DFT results

compound	space group	system	functional	remark	result	experiment
TaAl2	Pnma, #62	Mn replacing Ta (Mn_Ta), 1-in-8 replacement	HSE12s	-	density of states within about 0.4 eV of the Fermi level 0.297 states/eV per atom; spin polarisation near the Fermi level -3.50 %; net spin moment of the cell 3.845 μB; largest spin moment on one atom 4.207 μB	-
HfRhNi2	P4/mmm, #123	-	PBEsol+DMFT	-	largest lasting moment of a d shell in the paramagnet 0.158 μB; largest instantaneous moment of a d shell 1.189 μB	-
Ti12CuNi3	I4/mmm	-	PBEsol	-	energy of formation -0.17 eV per atom	-
NdTe3 (neodymium tritelluride)	Cmcm, #63	-	HSE06+D3(BJ)	-	net moment 0.75 μB per atom	-
ScHfIrPd (110) surface	F-43m, #216	film 6.9 angstroms in thickness	HISS+SOC	-	theoretical band gap 0.00 eV	-
GeSe2 (germanium(IV) selenide)	Fdd2, #43	-	r2SCAN0	-	theoretical band gap 3.29 eV	GeSe2 (P21/c): band gap = 2.74 eV (at an unstated temperature)
TaNi	P4/nmm	(001) surface, 5.8 Å film	HSE06	-	theoretical band gap 0.00 eV	-
MoFeRh14	P4/mmm, #123	Ag replacing Rh (Ag_Rh) (site 2 of 5), 1-in-28 replacement	r2SCAN	doubtful	substitution energy 0.41 eV	-
WMo2Ru3 (11-20) surface	P-6m2, #187	film 4.1 angstroms in thickness	LDA	-	work function 4.44 eV	-
Y2Ir3Zn	R-3m, #166	Mn replacing Ir (Mn_Ir), 1-in-12 replacement	PBEsol	-	substitution energy 0.91 eV	-
Ag3NO3Se	R3c, #161	Sb replacing Se (Sb_Se), 1-in-4 replacement	r2SCAN+rVV10	-	substitution energy -0.79 eV	-
Co2S25	P1	close pair	PET-OMat-S (machine-learned potential)	doubtful: it includes the strain energy of another functional's geometry	interaction energy of the pair (negative for attraction) -1.325 eV	-
InAl3P4	P-4m2, #115	neutral In on the Al site (In_Al) (site 2 of 4), periodic cell with 32 atoms	PBEsol	-	theoretical widest gap near the Fermi level 1.177 eV; theoretical gap between filled and empty levels 1.177 eV	-
Ga2Al5N7	C2/m	-	PBEsol	-	shear modulus (Hill average) 199.9 GPa; Young's modulus (Hill average) 475.5 GPa; Poisson's ratio (Hill average) 0.189; longitudinal speed of sound in a polycrystal 10.08 km/s; transverse speed of sound in a polycrystal 6.242 km/s	-
WMoS2Te2	-	two-dimensional crystal	MS-B86bl	-	theoretical widest gap near the Fermi level 1.111 eV; theoretical gap between filled and empty levels 1.111 eV	-
LiBa3Ru2O9	P-3m1	neutral Ba vacancy (site 1 of 2), 30-atom cell	mBEEF	-	density of states within about 0.4 eV of the Fermi level 0.594 states/eV per atom	-
Hf2TiSe4Te2	Cm, #8	-	r2SCAN+D3(BJ)	-	lattice constant a 19.53 Å; lattice constant b 3.751 Å; lattice constant c 6.434 Å; density 6.876 g/cm³; mean distance to the nearest neighbour 2.654 Å; β of the conventional cell 90.24 °	-
TiCl2 (titanium(II) chloride)	C2/m, #12	two-dimensional crystal, 2-layer slab	HSEsol	-	theoretical band gap 0.92 eV	-
SrRhO6At	P312	(11-20) surface, 5.4 Å film	SCAN	doubtful: it includes the strain energy of another functional's geometry	surface energy 0.67 J/m²	-
Mg4Pt2InAl	P-6m2, #187	Cd replacing In (Cd_In), 1-in-4 replacement	PBEsol	-	density of states within about 0.4 eV of the Fermi level 0.329 states/eV per atom	-
CoNi2Si3	P2_1/m, #11	-	PBEsol	-	volume 11.2 Å³ per atom	-
Mn3Al2B2	Cmmm	-	PET-OMat-S (machine-learned potential)	-	bulk modulus 149 GPa	-
FePtPd2Ni12	Pmm2	neutral Pt-on-Ni antisite (site 4 of 8), 32-atom cell	PBEsol	-	density of states within about 0.4 eV of the Fermi level 1.397 states/eV per atom; spin polarisation near the Fermi level -59.39 %; largest spin moment on one atom 2.866 μB	-
Mg2Sn2GeO8 (100) surface	C2/m, #12	film 5.0 angstroms in thickness	HISS	doubtful: it includes the strain energy of another functional's geometry	surface energy 0.62 J/m²	-
Si5C7	Pmm2, #25	neutral Si on the C site (Si_C) (site 6 of 7), 48-atom supercell, Si-rich conditions	r2SCAN+D3(BJ)	-	defect formation energy 1.64 eV	-
Ti3In2Se6 (010) surface	C2/m, #12	film 16.0 angstroms in thickness	HSE06	doubtful: it includes the strain energy of another functional's geometry	surface energy 0.42 J/m²	-
Sb5Se8 (001) surface	F-43m, #216	film 5.8 angstroms in thickness	HSE06	-	density of states within about 0.2 eV of the Fermi level 0.314 states/eV per atom	-
Zr2Ti4MoN7	C2/m	-	LDA	-	density of states within about 0.4 eV of the Fermi level 0.437 states/eV per atom	-
AlGeTe3	-	Ga substituting for Ge in a sheet, 1 in 4	r2SCAN	-	density of states within about 0.4 eV of the Fermi level 0.364 states/eV per atom	-
Zr4NbN5	R-3m, #166	neutral C interstitial defect (C_i), periodic cell with 30 atoms	r2SCAN+SOC	-	density of states within about 0.4 eV of the Fermi level 0.293 states/eV per atom	-
SiC2N4	Pn-3m	-	HSE06	-	theoretical widest gap near the Fermi level 5.586 eV; theoretical gap between filled and empty levels 5.586 eV	-
SrNiF4	Cmc2_1, #36	-	HSE06	not the ground state	net moment 0.33 μB per atom	-